Calculated properties

lithium bismuth niobium oxide Li2BiNbO6 (R-3), +1% isotropic strain within the (0001) plane
functional: GGA-PBE
remark: doubtful
hole effective mass mh* harmonically averaged over directions: 2.125 m₀

AlB2-type CrB2 (P6/mmm), at 16 GPa
functional: r²SCAN
remark: doubtful
average volume per atom: 7 Å³/atom
observed: CrB2 (P6/mmm) at ambient pressure: volume 7.82 Å³/atom (diffraction)

YCrO3 (Pnma)
functional: SevenNet-l3i5 (machine-learned potential)
remark: not the ground state; without LO-TO splitting
highest-frequency Γ mode without LO–TO splitting: 667 cm^-1

cadmium titanium tin oxide Cd2TiSnO6 (R3), +2% isotropic strain within the (0001) plane
functional: GLLB-SC
remark: doubtful
hole effective mass mh* harmonically averaged over directions: 1.733 m₀

CaB2PtO6 (R-3), +1.5% isotropic strain within the (10-10) plane
functional: SCAN
remark: doubtful
hole effective mass mh* harmonically averaged over directions: 2.183 m₀

calcium vanadium oxide CaVO3 (Cmcm)
functional: r²SCAN
calculated electronic band gap: 1.6 eV

indium copper oxide InCuO (Cmme)
functional: PBEsol+U
calculated electronic band gap: 0.0 eV

Tl4AsF (R-3m), +3% uniaxial strain along [11-20]
functional: GGA-PBE
N(E) within ~0.2 eV of EF: 0.374 states/eV per atom

intermetallic YSc (P-6m2), -2.4% isotropic strain within the (0001) plane
functional: PET-MAD-S 1.6 (machine-learned potential)
lowest optical-branch frequency at the BZ center (negative for an imaginary mode): 107.6 cm^-1

hafnium niobium carbide HfNbC2 (P4/mmm)
functional: GGA-PBEsol
bulk modulus B0: 288 GPa

TiSi3C4 (P3m1), +0.8% isotropic strain within the (0001) plane
functional: GGA-PBE
average volume per atom: 11 Å³/atom

alpha-VSO5, spins antiparallel between neighbouring (100) planes
functional: r²SCAN+rVV10
net magnetic moment μ: 0.0 μB/atom

intermetallic PtCu5 (C2/m)
functional: r²SCAN
electronic density of states at the Fermi level N(EF): 0.338 states/eV per atom

TiPtSi2 (Pm)
functional: PET-OMAD-S (machine-learned potential)
Hill shear modulus: 53.76 GPa
VRH Young's modulus: 144.3 GPa

ScHO2 (Cmc2_1), at 6 GPa
functional: r²SCAN+D3(BJ)
remark: doubtful
effective mass of electrons: 1.65 m₀

intermetallic Nb3Mo3Al2 (R32), -2% isotropic strain within the (0001) plane
functional: GGA-PBEsol
average volume per atom: 16 Å³/atom

magnesium zinc selenide MgZn6Se7 (R3m), +1.6% isotropic strain within the (0001) plane
functional: GGA-PBE
calculated Eg^dir: 1.099 eV

intermetallic YIr5 (P6/mmm)
functional: WC
N(E) within ~0.2 eV of EF: 1.269 states/eV per atom

TlSe-type KInS2
functional: GGA-PBEsol
average volume per atom: 25 Å³/atom
observed: KInS2 (C2/c): volume 27.91 Å³/atom (diffraction)

zirconium vanadium nitride ZrVN2 (P-6m2)
functional: PET-OMat-S (machine-learned potential)
remark: without LO-TO splitting
highest-frequency Γ mode without LO–TO splitting: 667 cm^-1

D03 Fe3Al
functional: r²SCAN
remark: without LO-TO splitting
highest-frequency Γ mode without LO–TO splitting: 355 cm^-1

barium zirconium titanium oxide Ba3ZrTi2O9 (Amm2), +2% isotropic strain within the (001) plane
functional: r²SCAN
average volume per atom: 14 Å³/atom

ZrSiC2 (P3m1)
functional: PET-OMAD-S (machine-learned potential)
single-crystal elastic constant C44: 14.75 GPa
Poisson's ratio νH in the Hill approximation: 0.364

Pt2GeSi (Pmc21)
functional: GGA-PBE
N(E) within ~0.2 eV of EF: 0.253 states/eV per atom

InTe (R3m)
functional: PBE+D3(BJ)
ρ_calc: 5.723 g/cm3
average nearest-neighbor distance: 2.825 Å
cell parameter a: 4.323 Å
c lattice constant: 26.07 Å
mean distance between the tellurium site and the 3 closest atoms: 2.861 Å
observed: InTe (tetragonal, I4/mcm): density 6.29 g/cm³

tantalum niobium boride TaNbB2 (R-3m)
functional: GGA-PBE
ρ_calc: 10.05 g/cm3
average nearest-neighbor distance: 2.302 Å
cell parameter a: 3.256 Å
c lattice constant: 15.94 Å
mean distance between the boron site and the 6 closest atoms: 2.302 Å

cesium mercury bismuth fluoride Cs2HgBiF6 (Fm-3m)
functional: PET-MAD-S 1.6 (machine-learned potential)
average volume per atom: 22 Å³/atom

TaS2, sheet
functional: GGA-PBEsol
N(E) within ~0.2 eV of EF: 0.723 states/eV per atom

tantalum vanadium sulfide TaVS5 (I4mm)
functional: GGA-PBE
average volume per atom: 32 Å³/atom

CaNbAsO6 (P312), using the PbNbAsO6 cell parameters
functional: GGA-PBE
calculated Eg^dir: 2.313 eV

intermetallic YZn5 (P6/mmm), using the YNi5 cell parameters
functional: AM05
calculated electronic band gap: 0.0 eV

HfGeSi2O8 (Pmmm)
functional: optB86b-vdW
effective mass of electrons: 0.48 m₀